First-principles data

DFT (r2SCAN) gives LuWO4Cl [P-1] a computed aV (lowest direct gap) of -0.72 eV and a bulk modulus (K) of 68.3 GPa. r²SCAN+rVV10 gives cotunnite (PbCl2) a computed aV (lowest direct gap) of 0.63 eV and a bulk modulus (K) of 33.2 GPa. In experiments on PbCl2 (Pnma), the bulk modulus is 28.94 GPa (orthorhombic, 298 K, adiabatic, Hill average of single-crystal constants, Brillouin scattering elastic constants). r²SCAN+rVV10 predicts that triclinic C23H18Ag2N12 [#1] has a computed aV (lowest direct gap) of 0.30 eV and a bulk modulus (K) of 12.9 GPa. DFT (r2SCAN) predicts that rhombohedral AuCrS2 [#160] has a computed aV (lowest direct gap) of -0.91 eV, a volume dependence of the magnetic moment, ∂ln m/∂ln V of 0.50 and a bulk modulus (K) of 88.5 GPa. DFT (r2SCAN) gives hexagonal GaP a computed aV (lowest direct gap) of -3.04 eV and a bulk modulus (K) of 87.4 GPa. When GaP (F-43m) is measured, the bulk modulus is 88.7 GPa. DFT (r2SCAN) predicts that rhombohedral LiYS2 [#166] has a computed aV (lowest direct gap) of 2.27 eV and a bulk modulus (K) of 49.7 GPa. DFT (r2SCAN) gives monoclinic Ag2CuPtO4 [#10] a computed aV (lowest direct gap) of -4.04 eV, a volume dependence of the magnetic moment, ∂ln m/∂ln V of -0.60 and a bulk modulus (K) of 135 GPa. r²SCAN+rVV10 predicts that trigonal WMoSeS3 [#156] has a computed aV (lowest direct gap) of -1.98 eV and a bulk modulus (K) of 40.6 GPa. r²SCAN+rVV10 gives monoclinic C4H14Ga2N2Se5 [#15] a computed aV (lowest direct gap) of 2.31 eV and a bulk modulus (K) of 16.5 GPa. r²SCAN+rVV10 predicts that triclinic CuSe6F2 [#2] has a computed aV (lowest direct gap) of 1.84 eV, a volume dependence of the magnetic moment, ∂ln m/∂ln V of 0.12 and a bulk modulus (K) of 17.8 GPa. DFT (r2SCAN) gives CuSb3(PO4)6 [R3] a computed aV (lowest direct gap) of -4.20 eV, a volume dependence of the magnetic moment, ∂ln m/∂ln V of 0.02 and a bulk modulus (K) of 73.7 GPa. DFT (r2SCAN) predicts that monoclinic Tb5O4(SeO3)2Cl3 [#12] (remark: 4f levels left out) has a computed aV (lowest direct gap) of 0.47 eV and a bulk modulus (K) of 54.9 GPa.